{"compound": "orthorhombic Cd₄HgS₅ (cadmium mercury sulfide)", "space_group": "Imm2", "system": "(001)-plane biaxial strain: +1%", "method": "LDA", "effective mass of electrons [m₀]": 0.06}
{"compound": "monoclinic TaNbN (tantalum niobium nitride)", "space_group": "Cm", "method": "GGA-PBEsol", "density of states N(E) averaged over approximately EF ± 0.2 eV [states/eV per atom]": 0.365}
{"compound": "RbNiCl3", "space_group": "P63/mmc", "system": "-3% biaxial strain in the (0001) plane", "lab value": "unstrained RbNiCl3 (P63/mmc): ordered moment 1.2 μB (for Ni, neutron diffraction)", "method": "GGA-PBE", "maximum site-projected spin moment [μB]": 1.484, "strain energy [meV atom⁻¹]": 6.660, "half-trace of the in-plane stress tensor (compression negative) [GPa]": -1.340}
{"compound": "tetragonal SnSi₄C₅", "space_group": "I4̄", "method": "r²SCAN", "remark": "doubtful", "effective mass of electrons [m₀]": 0.31}
{"compound": "PdIrSi", "space_group": "Amm2", "method": "r²SCAN+rVV10", "density of states N(E) averaged over approximately EF ± 0.2 eV [states/eV per atom]": 0.403}
{"compound": "CeHf3Si4", "space_group": "Pm", "system": "-0.5% uniaxial strain along [100]", "method": "GGA-PBEsol", "remark": "doubtful", "density of states N(E) averaged over approximately EF ± 0.2 eV [states/eV per atom]": 0.654}
{"compound": "cubic Cd₂Os₂O₇ (cadmium osmium oxide)", "space_group": "Fd3̄m", "lab value": "a = 10.165 Å (pyrochlore, single crystal, 295 K, single-crystal X-ray diffraction)", "method": "GGA-PBEsol", "cell length a [angstrom]": 10.19, "crystal density [g/cm^3]": 9.014, "mean distance to the closest neighbouring atom [angstrom]": 2.006, "shortest Cd–neighbor distance in the first coordination shell [angstrom]": 2.206, "longest Cd bond length in the first coordination shell [angstrom]": 2.206}
{"compound": "InGaO3", "space_group": "R3c", "method": "LDA", "elastic modulus C33 [GPa]": 252.9, "elastic modulus C44 [GPa]": 73.67, "Poisson's ratio νH in the Hill approximation": 0.314, "vL (polycrystal) [km s⁻¹]": 6.483, "transverse acoustic velocity vT in polycrystalline form [km s⁻¹]": 3.378, "Debye temperature ΘD from the average sound velocity [K]": 510.0}
{"compound": "rhombohedral La₂NP", "space_group": "R3̄m", "system": "-4.5% equibiaxial strain in (0001), other strain components zero", "method": "PET-MAD-S 1.6 (machine-learned potential)", "strain energy [meV atom⁻¹]": 67.34, "half-trace of the in-plane stress tensor (compression negative) [GPa]": -12.12}
{"compound": "rhombohedral LuInGa₂O₆ (lutetium indium gallium oxide)", "space_group": "R3", "method": "WC", "remark": "doubtful: it includes the strain energy of another functional's geometry", "ΔEf [eV/atom]": -2.3}
{"compound": "orthorhombic Fe₅Co₆Pt intermetallic", "space_group": "Pmmm", "method": "PET-OMat-S (machine-learned potential)", "ΔEf [eV/atom]": -0.1}
{"compound": "rhombohedral ZrTiGe₂ (zirconium titanium germanide)", "space_group": "R3̄m", "method": "PET-OMAD-S (machine-learned potential)", "E − E(P6̄m2) [meV atom⁻¹]": 10.37}
{"compound": "B2 WMo", "system": "at 6 GPa", "method": "WC", "density of states N(E) averaged over approximately EF ± 0.2 eV [states/eV per atom]": 0.510, "⟨vF⟩ [10⁵ m/s]": 6.567}
{"compound": "1T-VTe₂", "system": "+1% uniaxial strain parallel to [0001]", "method": "LDA (VWN)", "magnetization M [μ_B/atom]": 0.0}
{"compound": "La2NiSiS6", "space_group": "P4/mmm", "system": "at 5 GPa", "method": "PET-MAD-S 1.6 (machine-learned potential)", "mean atomic volume [A^3/atom]": 18}
{"compound": "In3GaAs4", "space_group": "Pmm2", "system": "+2% biaxial strain in the (001) plane, other dimensions held", "method": "GGA-PBEsol", "mean distance to the closest neighbouring atom [angstrom]": 2.585, "shortest Ga–neighbor distance in the first coordination shell [angstrom]": 2.508, "longest Ga bond length in the first coordination shell [angstrom]": 2.549}
{"compound": "monoclinic In₅GaSb₆ (indium gallium antimonide)", "space_group": "C2/m", "method": "PET-OMat-S (machine-learned potential)", "minimum optical phonon frequency ω_min at the Γ point (imaginary modes negative) [cm^-1]": -33.80}
{"compound": "Pb2SiSe4", "space_group": "P21/c", "system": "+1% uniaxial strain along [001]", "lab value": "unstrained Pb2SiSe4 (P21/c): volume 27.97 Å³/atom (diffraction)", "method": "GFN1-xTB (tight binding)", "mean atomic volume [A^3/atom]": 25}
{"compound": "HfZrO4", "space_group": "Pmmn", "system": "+3% uniaxial strain along [010], other dimensions held", "method": "BLYP", "strain energy [meV atom⁻¹]": 9.557, "uniaxial tensile stress (negative in compression) [GPa]": 8.761}
{"compound": "tetragonal PbVO₂S", "space_group": "P4/mmm", "method": "MACE-MPA-0 (machine-learned potential)", "mean atomic volume [A^3/atom]": 16}
{"compound": "hexagonal SnSiO₄", "space_group": "P6̄m2", "system": "lattice fixed to that of TiSiO₄", "method": "GGA-PBE", "remark": "doubtful", "harmonic mean of the directional hole effective masses [m₀]": 5.585}
{"compound": "monoclinic MgZn₇O₈ (magnesium zinc oxide)", "space_group": "Pm", "method": "GGA-PBE", "cell length a [angstrom]": 5.278, "b [angstrom]": 3.286, "cell parameter along the c axis [angstrom]": 11.36, "crystal density [g/cm^3]": 5.143, "mean distance to the closest neighbouring atom [angstrom]": 1.995, "conventional unit cell angle β [degrees]": 90.00}
{"compound": "D022 NbAl₃", "system": "(001)-plane biaxial strain: +2.25%", "method": "LDA", "mean atomic volume [A^3/atom]": 16}
{"compound": "W2Co21B6", "space_group": "Fm-3m", "method": "GGA-PBE", "maximum site-projected spin moment [μB]": 1.620}